Formula  Space group  System  lab value  Functional  Remark  Result
trigonal Al$_{3}$B$_{5}$N$_{8}$  P3m1  -  -  PBE+D3(BJ)  -  atomic volume 10.0 Å^3/atom
trigonal B$_{2}$NSb  P3m1  +1% biaxial strain in the (0001) plane  -  SevenNet-0 (machine-learned potential)  doubtful: it relaxed to a cell whose proportions differ from the given one's by over 8%  E$_{strain}$ 1.987 meV per atom; average in-plane normal stress (+ tensile, − compressive) 2.782 GPa
trigonal Ti$_{3}$Ta$_{3}$Ru$_{4}$Cu$_{2}$  P$\bar{3}$m1  -2.4% biaxial strain in the (0001) plane  -  PBE  -  E$_{strain}$ 18.40 meV per atom; average in-plane normal stress (+ tensile, − compressive) -8.428 GPa
double perovskite Ba₂CoMoO₆  -  -  a = 8.086 Å (diffraction)  PBE  not the ground state  ρ$_{calc}$ 6.544 g/cm^3; mean nearest-neighbor separation 2.148 Å; unit-cell parameter a 8.110 Å; average Co-site bond length (6 nearest neighbors) 2.107 Å